Simulation summary

compound; space group; case; method; remark; result; experiment
MoWCo₄; F4̄3m; -; PET-OMat-S (machine-learned potential); -; bulk modulus B 214 GPa; -
alpha-quartz silica; P3₂21; -1.2% strain applied along the [0001] axis; PBE; without LO-TO splitting; highest Γ-point phonon frequency 1134 1/cm; unstrained SiO2 (P3221): highest zone-centre phonon = 1157 cm⁻¹ (1.5 K, infrared reflectivity fit)
RhIr5Al6; P4/mmm; -; r²SCAN; -; volume per atom 13.4 A^3/atom; -
InGa₂YN₄; P3m1; -; PBEsol; doubtful; ⟨ε_∞⟩ 7.462; -
TaNbAsP; Imm2; +2% uniaxial strain along [100]; PW91; -; calculated energy band gap 0.00 eV; -
β-gallium(II) sulfide; P6₃/mmc; under biaxial strain of -1.5% in the (0001) plane; MACE-MPA-0+D3(BJ) (machine-learned potential); without LO-TO splitting; highest Γ-point phonon frequency 368 1/cm; unstrained GaS (hexagonal layered, P63/mmc): highest zone-centre phonon = 360 cm⁻¹ (300 K, Raman spectroscopy)
w-boron nitride; P6₃mc; +3% strain applied along the [112̄0] axis; GW (G₀W₀@PBE); -; calculated smallest direct gap 9.813 eV; BN (hexagonal layered, P63/mmc): smallest direct gap = 6.36 eV (film, 300 K, photocurrent excitation spectroscopy)
Si3GeP4SeO; P1; -; MACE-MPA-0 (machine-learned potential); -; bulk modulus B 45 GPa; -